First-principles data

## GeMo2SnTe6 (space group R3), -0.5% biaxial strain in the (0001) plane
DFT-LDA results
net spin moment: 0.00 Bohr magnetons per atom

## SiGeN2O (space group P2_1), +1% (100) biaxial strain
DFT (PBEsol) results
cell volume per atom: 13.1 Å^3/atom

## ZrGeSiO6 (space group P2)
DFT (PBEsol) results
D_calc: 2.909 g/cm^3
average nearest-neighbour interatomic distance: 1.698 Å
lattice parameter a: 5.325 Å
length of lattice vector b: 6.129 Å
unit-cell parameter c: 5.657 Å
cell angle beta (conventional cell): 117.1 deg

## Cs3Bi2Br9 perovskite
PBE+D4 results
CBM effective mass: 0.38 mₑ

## Ge-IV
r2SCAN meta-GGA results
DOS within ~0.2 eV of EF: 0.151 states/eV per atom

## ZrMoN2 (space group P-6m2), -2% (10-10) biaxial strain
r2SCAN+rVV10 results
DOS within ~0.2 eV of EF: 0.436 states/eV per atom

## GeC3O8 (space group C2)
AM05 results
remark: doubtful: it includes the strain energy of another functional's geometry
E_f: -1.06 eV/atom

## NiZnSn2 (space group P-3m1), at 2.5 gigapascals
DFT-LDA results
remark: without LO-TO splitting
top zone-centre optical mode: 256 cm^-1

## MgCoO2 (space group Cm)
DFT (PBEsol) results
remark: not the ground state
net spin moment: 0.75 Bohr magnetons per atom

## Mo3ReS8 (space group Pmm2)
GFN1-xTB (tight binding) results
remark: doubtful: it relaxed to a cell whose proportions differ from the given one's by over 8%
cell volume per atom: 17.7 Å^3/atom

## wurtzite GaN (space group P6_3mc), at 10 gigapascals
DFT (PBE) results
cell volume per atom: 11.2 Å^3/atom
experimental value: GaN (P63mc) at ambient pressure: volume = 11.52 Å³/atom (diffraction)

## Al2PSb (space group R3m)
HSE06@PBE results
theoretical bandgap: 0.97 eV

## CdS (space group P6_3mc), +1% biaxial strain parallel to (10-10), zero out-of-plane strain
DFT-LDA results
hole effective mass (harmonic mean over directions): 0.252 mₑ
strain energy: 2.130 meV per atom
average in-plane normal stress (+ tensile, − compressive): 1.370 GPa
experimental value: unstrained CdS (wurtzite, zincblende): hole mass = 0.8 m_e (300 K)

## Co2Ni3Si10 (space group I4/mmm)
DFT (PBEsol) results
DOS within ~0.4 eV of EF: 0.178 states/eV per atom

## V3Zn (space group Pmm2)
vdW-DF-cx results
DOS within ~0.2 eV of EF: 1.192 states/eV per atom

## BN, atomically thin sheet, +1.6% in-plane biaxial strain
DFT (PBEsol) results
minimum optical phonon frequency ω_min at the Γ point (imaginary modes negative): 805.3 cm^-1

## SnGe2Si3N8 (space group Pm), at 15 gigapascals
r2SCAN meta-GGA results
remark: doubtful
hole effective mass (harmonic mean over directions): 1.696 mₑ

## InSc2N3 (space group P-3m1)
mBJ results
theoretical bandgap: 1.97 eV

## MgSnO2 (space group P4mm)
DFT-LDA results
cell volume per atom: 16.6 Å^3/atom

## Sc4Te2Se (space group R-3m)
PET-MAD-S 1.6 (machine-learned potential) results
minimum optical phonon frequency ω_min at the Γ point (imaginary modes negative): 64.42 cm^-1

## Ge3Si (space group C2/m)
DFT (PBEsol) results
remark: doubtful: the gap is so narrow that the bands may be inverted
hole effective mass (harmonic mean over directions): 0.089 mₑ

## TiSi2C3 (space group P3m1), +2% uniaxial deformation along [0001]
DFT (PBE) results
remark: doubtful: the k-points may have missed a band edge, or a crossing of bands
CBM effective mass: 1.10 mₑ

## AlN (space group Fm-3m), +1% uniaxial strain along [111]
SevenNet-l3i5 (machine-learned potential) results
strain energy: 1.574 meV per atom
tension-positive uniaxial stress: 5.987 GPa

## ScSn3N4 (space group Pm-3m)
DFT (PBE) results
cell volume per atom: 13.9 Å^3/atom

## Ti2IrPdSi4 (space group Pm), +0.75% uniaxial deformation along [010]
r2SCAN meta-GGA results
lattice parameter a: 4.775 Å
length of lattice vector b: 3.926 Å
unit-cell parameter c: 6.301 Å
D_calc: 7.238 g/cm^3
average nearest-neighbour interatomic distance: 2.467 Å
minimum distance from Ir to its nearest neighbors: 2.406 Å

## ZnGeO2 (space group Cmc2_1)
HSE06@PBE results
theoretical lowest direct band-gap energy E_dir: 3.024 eV

## Ge9Sn2Si (space group Cm), +0.75% uniaxial strain along [001]
GFN1-xTB (tight binding) results
strain energy: 0.351 meV per atom
tension-positive uniaxial stress: 0.616 GPa

## Cd4Se3S (space group Pm-3m), -1% (001) biaxial strain
DFT (PBEsol) results
cell volume per atom: 21.3 Å^3/atom

## TaNbN2 (space group P-6m2), at 3 gigapascals
PET-OMat-S (machine-learned potential) results
cell volume per atom: 10.7 Å^3/atom

## zinc blende AlSb
GW (G0W0 from PBE) results
theoretical bandgap: 1.75 eV
experimental value: band gap = 1.6 eV (300 K)

## SnC (space group P6_3mc), initialized in the P63mc phase
r2SCAN meta-GGA results
cell volume per atom: 16.1 Å^3/atom

## YAgGe (space group P-62m), -3% uniaxial deformation along [11-20]
PET-OMat-S (machine-learned potential) results
strain energy: 6.331 meV per atom
tension-positive uniaxial stress: -3.272 GPa